Computed values

| Crystal | Space group | System | Functional | Remark | top zone-centre optical mode [cm^-1] | experimental value |
|---|---|---|---|---|---|---|
| tetragonal lanthanum niobate | - | - | r²SCAN | without LO-TO splitting | 807 | LaNbO4 (monoclinic fergusonite, C2/c): highest zone-centre phonon 803.4 cm⁻¹ (powder, 300 K, Raman spectroscopy) |
| Pb3Se2Te | Imm2 | on the lattice of Hg3Se2Te | r²SCAN | without LO-TO splitting | 165 | - |
| MnLa3Sb | P4mm | - | HSE06 | without LO-TO splitting | 315 | - |
| CdPbCaO2Br2 | Cm | - | PBEsol | without LO-TO splitting | 506 | - |